Computed values

formula, symmetry, case, functional, remark, result, observed
NbV3O8, C2/m, -, WC, "doubtful: the average over energy may be far from the value at the Fermi level itself, and can even change the other way", DOS within ~0.4 eV of EF 0.514 states/eV per atom; spin polarisation near the Fermi level 85.17 %, -
ScGe2SbSe5, P3m1, -, PBE0, -, theoretical band gap Eg 1.54 eV, -
TaTiN2, Cm, -, r²SCAN, -, volume per atom 12.6 Å3/atom, -
WMoO6, -, isolated sheet, LDA, doubtful, electron affinity (EA) 7.56 eV, -
β-Ga, -, -, PBE, -, minimum distance from Ga to any other atom 2.755 Å, -
TiTaC2, P4/mmm, -, SCAN, doubtful: it includes the strain energy of another functional's geometry, formation energy -0.89 eV atom⁻¹, -
cubic ZnS, -, -, PBE, -, total (electronic + ionic) dielectric constant 9.4, "static permittivity = 8.3 (sphalerite, at 10^12 Hz)"
Co2PdPtCu4, P4mm, at 15 GPa, PBE, -, DOS within ~0.2 eV of EF 0.683 states/eV per atom; spin polarisation near the Fermi level -47.30 %; largest atomic spin magnetic moment 1.677 Bohr magnetons, -
Ta2Nb2CN3, P4/mmm, -, PET-OMat-S (machine-learned potential), -, lowest optical-branch frequency at the BZ center (negative for an imaginary mode) -241.7 1/cm, -
InGa2N3, P63mc, +3% strain applied along the [11-20] axis, r²SCAN, -, length of lattice vector a 3.303 Å; unit cell dimension c 16.16 Å; mass per unit volume 6.322 g/cm3; mean NN distance 1.976 Å; shortest center-to-vertex distance in the Ga coordination polyhedron 1.930 Å; longest Ga–X distance (X = first-shell neighbor) 2.025 Å, -
PtS, P42/mmc, -2% biaxial strain in the (001) plane, PBEsol, -, lowest optical-branch frequency at the BZ center (negative for an imaginary mode) 106.7 1/cm, -
CaMn4O8, R-3m, +1% biaxial strain in the (0001) plane, r²SCAN, -, magnetic moment 0.77 μ_B/atom, -
HfZrO4, P-4m2, on the lattice of HfTiO4, AM05, -, theoretical band gap Eg 4.19 eV, -
TaPtS4, -, "isolated sheet, +4.5% in-plane biaxial strain", PBE, without LO-TO splitting, ω_max(Γ) 314 1/cm, -
Ba2SnGeTe4, -, isolated sheet, LDA, -, theoretical minimum vertical band gap 0.470 eV, -
BP, P63/mmc, -, LDA, doubtful, arithmetic mean of the Voigt and Reuss shear moduli 51.47 GPa; Young's modulus (Voigt–Reuss–Hill average) 125.7 GPa; second-order elastic constant C11 428.0 GPa; second-order elastic constant C12 115.8 GPa; second-order elastic constant C13 0.70 GPa; second-order elastic constant C33 28.65 GPa, "BP (F-43m): shear modulus = 136 GPa, Young's modulus = 362 GPa (polycrystal, nanoindentation)"
Hf2ZrTiO8, P2, under biaxial strain of +1% in the (001) plane, PBEsol, -, length of lattice vector a 5.605 Å; lattice constant b 5.611 Å; unit cell dimension c 5.812 Å; mass per unit volume 6.464 g/cm3; mean NN distance 2.010 Å; shortest center-to-vertex distance in the Ti coordination polyhedron 1.972 Å, -
GaBAs2, P-4m2, -, PET-OMAD-S+D3(BJ) (machine-learned potential), -, lowest optical-branch frequency at the BZ center (negative for an imaginary mode) 102.0 1/cm, -
Li2AgPd, Fm-3m, -, PET-MAD-S 1.6 (machine-learned potential), -, lowest optical-branch frequency at the BZ center (negative for an imaginary mode) 115.5 1/cm, -
NaLaZr2O6, Fm-3m, -, HSE06@PBE, -, theoretical band gap Eg 4.75 eV, -
KLiO, F-43m, -, WC, -, formation energy -1.21 eV atom⁻¹, -
SnGeTe2, P4/mmm, -, PET-OMat-S (machine-learned potential), -, volume per atom 30.1 Å3/atom, -
Au2PbP2, Cmcm, under biaxial strain of -0.75% in the (010) plane, PBE, -, theoretical band gap Eg 0.00 eV, -
MnPtNi2, C2/m, -, LAK, -, volume per atom 13.5 Å3/atom, -